Benchmark for boyleite (ZnSO4·4H2O)

Volume. Calculations give 8.43 Å³/atom with r2SCAN+rVV10. Measurements give 8.74 Å³/atom (150 K, diffraction) and 8.79 Å³/atom (diffraction).